Within DFT (r2SCAN), tetragonal PrCoGe (P4/nmm) is found to have an average volume per atom of 20.5 Å³ per atom. Measurements on PrCoGe (P4/nmm) find a volume of 19.67 Å³/atom (diffraction). hexagonal La2O2S was studied in r2SCAN+rVV10, where its average volume per atom equals 19.7 Å³ per atom. In experiments on La2O2S (P-3m1), the volume is 19.70 Å³/atom (diffraction). Within DFT (r2SCAN), monoclinic Li5GaGe2O8 (P21) is found to have an average volume per atom of 10.8 Å³ per atom. Within r2SCAN+rVV10, tetragonal ordered In0.75Ga0.25Te (I-42m) is found to have an average volume per atom of 31.1 Å³ per atom. Within DFT (r2SCAN), hexagonal Nb6AsSeS6 (P-6) is found to have an average volume per atom of 20.4 Å³ per atom. Within DFT (r2SCAN), trigonal Hf3Pb2C2 (P-3m1) is found to have an average volume per atom of 19.4 Å³ per atom. Within DFT (r2SCAN), B2 PdAl is found to have an average volume per atom of 14.2 Å³ per atom. Within DFT (r2SCAN), orthorhombic CsCuHfS3 (Cmcm) is found to have an average volume per atom of 23.8 Å³ per atom. Within DFT-PBEsol, hexagonal FeNiSb (P-62m) is found to have an average volume per atom of 16.6 Å³ per atom. tetragonal SrBi2O4 (I4/mmm) was studied in DFT (r2SCAN), where its average volume per atom equals 18.1 Å³ per atom. Within DFT (r2SCAN), trigonal Sc2InB3 (P-3m1) is found to have an average volume per atom of 13.3 Å³ per atom. ZnSe2O5 (Pbcn) was studied in r2SCAN+rVV10, where its average volume per atom equals 13.2 Å³ per atom. Within DFT (r2SCAN), triclinic In8ZrRu(BO3)10 (P-1) is found to have an average volume per atom of 10.4 Å³ per atom. Within vdW-DF3-opt2, trigonal Al2Ti2Se4S3 (P-3m1) is found to have an average volume per atom of 20.7 Å³ per atom. tetragonal GeSi8 (I41/amd) was studied in DFT (r2SCAN), where its average volume per atom equals 20.4 Å³ per atom. Within DFT (r2SCAN), orthorhombic Ba2ZnNiO5 (Amm2) is found to have an average volume per atom of 14.6 Å³ per atom.